Simulation summary

DFT (PBEsol) predicts that In₃Ga₂PSb₄ [Imm2, No. 44] has a min. optical phonon freq. at Γ (imag. as negative) of 30.71 cm^-1.

PET-OMat-S (machine-learned potential) predicts that MoCo₈ [I4/mmm, No. 139] has an elastic stiffness coefficient c44 of 141.5 GPa, a VRH Poisson's ratio of 0.270, a speed of sound (longitudinal, polycrystalline) of 5.709 km/s, a polycrystalline transverse sound velocity of 3.205 km/s and a ΘD (elastic) of 474.5 K.

WC predicts that the neutral antimony vacancy (V_Sb) (site 3 of 6) in InGa₆AsSb₆ [Cm, No. 8] (pure-element reservoirs, 42-atom supercell) (remark: doubtful: it includes the strain energy of another functional's geometry) has an E_f of 1.4 eV.

DFT (r2SCAN) gives SrCoZnP(101) [P4/nmm, No. 129] (film thickness 7.0 Å) a net spin moment of 0.0 μB per atom.

DFT (r2SCAN) predicts that nickel-site copper (Cu_Ni) in MoPtNi₄ [F4̄3m, No. 216] (1/16 substitution) has a N(E) within ~0.4 eV of EF of 0.958 states/eV per atom.

DFT (PBEsol) predicts that LaCO [C2/m, No. 12] has a heat of formation of -1.9 eV per atom. As measured, it has a formation enthalpy of -1339 kJ/mol for La2O2C2 (CO equilibrium pressure over La2O3 + C).

SG4 predicts that iridium-site ruthenium (Ru_Ir) in Ca₄Ir [I4₁/amd, No. 141] (1/6 substitution) has a N(E) within ~0.4 eV of EF of 0.608 states/eV per atom.

mBEEF predicts that Ba₂CuO₄(001) [I4/mmm, No. 139] (film thickness 6.4 Å) has an electron work function of 3.4 eV.

vdW-DF3-opt2 gives TaWIr₆ [P6̄m2, No. 187] a N(E) within ~0.4 eV of EF of 0.468 states/eV per atom.

DFT (PBEsol) gives sulfur-site bismuth (Bi_S) in a sheet of SnSSe (1/12 substitution) (remark: doubtful) a CBM depth below vacuum of 5.6 eV.

hybrid DFT (HSE06) predicts that cadmium-site silver (Ag_Cd) in CdZnO₂ [Pna2₁, No. 33] (1/8 substitution) has a theoretical largest spacing between adjacent energy levels near the Fermi level of 1.187 eV, a theoretical gap between the highest occupied and lowest unoccupied levels of 1.187 eV, a net spin magnetization integrated over the cell of 1 Bohr magnetons and a maximum site-projected spin moment of 0.402 Bohr magnetons.

PET-MAD-S 1.6+D3(BJ) (machine-learned potential) gives W4S6TeSe [Pm] an average volume per atom of 19 Å³/atom.

HSE06+D3(BJ) predicts that an atomically thin sheet of TaW₂S₆ [Cm, No. 8] (2-layer-thick film) has an electron work function of 6.0 eV.

MACE-MPA-0 (machine-learned potential) predicts that Au₃Ga₂Al(001) [Pmmn, No. 59] (film thickness 10.5 Å) has a specific surface energy of 0.6 J m-2.

DFT (r2SCAN) gives Au₆GeBi₂(0001) [P3̄m1, No. 164] (film thickness 5.8 Å) an electron work function of 4.8 eV.

DFT (r2SCAN) gives the neutral hafnium self-interstitial (Hfᵢ) in HfAs [R3m, No. 160] (supercell of 28 atoms) a N(E) within ~0.4 eV of EF of 0.402 states/eV per atom.